Computed values

Q: What does HSEsol give for A15 trichromium silicide?
A: The Cr spin moment is 3.15 μ_B.

Q: What does RPBE give for spinel mercury chromium sulfide?
A: The Cr spin moment is 2.77 μ_B.
As measured, HgCr2S4 (Fd-3m) has an ordered moment of 2.7 μB (for Cr, give or take 0.1, at 1.5 K, by neutron diffraction, on a powder).

Q: What does revPBE give for spinel zinc thiochromite?
A: The Cr spin moment is 2.67 μ_B.

Q: What does AM05 give for spinel cadmium chromium sulfide (Fd3̄m)?
A: The Cr spin moment is 2.68 μ_B.
Experiment gives it an ordered moment of 3 μB (normal cubic spinel, single crystal, for Cr, 2 K, SQUID magnetometry).